Computed values

monoclinic KTlWO₄ (space group C2/m) | HSE06 | calculated least direct gap: 5.24 eV | calculated band gap with spin-orbit coupling: 4.85 eV
monoclinic WMoO₆ (space group Pc) | r2SCAN+rVV10 | static permittivity: 49
hexagonal SrCuGe (space group P-6m2) | r²SCAN | resistivity at 300 K: 23 μΩ cm
PbFCl-type CaHCl (space group P4/nmm) | HSE06's gap, shifted by Allen-Heine-Cardona theory (PBEsol) and a learned potential's expansion (of a structure that only it relaxed) | calculated band gap at 300 K: 4.23 eV
tetragonal SnSbTe (space group P4/nmm) | r²SCAN | share of sunlight that a flat surface absorbs: 26 % | plasmonic quality −ε1/ε2 at 633 nm: 0.82 | reflectance at 633 nm: 78 % | transmittance of daylight through a film 10 nm thick: 13 % | contrast of the reflectance between polarisations at 633 nm: 1 points | mean ε2 of the transitions between bands from 800 to 2500 nm: 57.8
WTe2O7 (space group Pmn21) | r2SCAN+D4 (remark: without LO-TO splitting) | top optical phonon: 945 cm⁻¹
rhombohedral PbV₂Cl₆ (space group R3) | r2SCAN+rVV10 | largest atomic moment: 2.45 μB | magnetisation: 0.00 T | lead of parallel spins over the best other order: -12 meV per magnetic atom
tetragonal HfTa₄W (space group P4/mmm) | r2SCAN+rVV10 | volume: 18 Å³ per atom
orthorhombic lanthanum(III) iodide (space group Cmcm) | r2SCAN+D4 | density: 5.39 g/cm³ | energy above competing phases: -183 meV/atom [lab value: density = 5.63 g/cm³]
rhombohedral cobalt(III) oxide hydroxide (space group R3m) | r2SCAN+rVV10 | energy of formation: -1.3 eV per atom
AlB2-type calcium diboride | r2SCAN, for the best-conducting or the mean polarisation | energy of the lowest plasmon for the best-conducting or the mean polarisation: 3.62 eV
rock-salt SrS (space group Fm-3m) | PBEsol, fully quasi-harmonic | mean linear thermal expansion at 300 K in the full quasi-harmonic approximation by PBEsol: 14.3 10⁻⁶/K [lab value: linear thermal expansion coefficient = 14 10⁻⁶/K (rock salt, 298 K)]
orthorhombic KBaPS₄ (space group Pnma) | r2SCAN+rVV10 | density: 2.91 g/cm³ | energy above competing phases: -5 meV/atom | cohesive energy: 4.12 eV/atom
trigonal Na₂PdC₂ (space group P-3m1) | HSE06 | calculated band gap: 1.5 eV [lab value: smallest direct gap = 2.09 eV (powder, diffuse reflectance)]
rhombohedral silver bismuth ditelluride (space group R-3m), temperature: 300, doping: 20 | scattering in proportion to the density of states in r2SCAN with spin-orbit coupling | Seebeck coefficient with 10²⁰ electrons per cm³ at 300 K, with scattering in proportion to the density of states: -74 μV/K | Seebeck coefficient with 10²⁰ holes per cm³ at 300 K, with scattering in proportion to the density of states: 77 μV/K
otavite (cadmium(II) carbonate) | PBEsol, at 300 K with vibrations | volume at 300 K with vibrations by PBEsol: 11.55 Å³ per atom [lab value: volume = 11.39 Å³/atom (diffraction)]
monoclinic Li₂CuTaO₄ (space group C2/c) | HSE06 | calculated band gap: 3.6 eV
Mg4Ir7As6 (space group Im-3m) | PBEsol | mean linear thermal expansion at 300 K in the full quasi-harmonic approximation by PBEsol: 11.1 10⁻⁶/K | share of the other modes' expansion at 300 K that stiffening modes cancel, by PBEsol: 0.0 %
TiNiB (space group Cmcm), compare: mixture | PBEsol against the same mixture | energy in PBEsol above the mixture of its competing phases: 69 meV per atom
orthorhombic ZrBrCl₂ (space group Cmcm) | rev-vdW-DF2 | energy of formation: -1.8 eV per atom
tetragonal Mg₄ScO₄N (space group I4/m) | HSE06 | calculated least direct gap: 4.63 eV
trigonal Bi₂InAlSe₅ (space group P3m1) | HSE06 with spin-orbit coupling | Rashba coefficient of the valence edge in HSE06: 1.28 eV Å | overall share of the conduction edge's spins on one axis in HSE06: 50 % | excess of the least direct gap over the band gap with spin-orbit coupling in HSE06: 0.00 eV | overall share of the valence edge's spins on one axis in HSE06: 50 % | valley splitting of the valence edge in HSE06: 0.000 meV
hexagonal LuAlSi (space group P-6m2) | r²SCAN | energy of formation: -0.5 eV per atom
orthorhombic K₂MgZnP₂ (space group Ibam) | r2SCAN+rVV10 | density: 2.74 g/cm³ | energy above competing phases: 24 meV/atom | cohesive energy: 2.75 eV/atom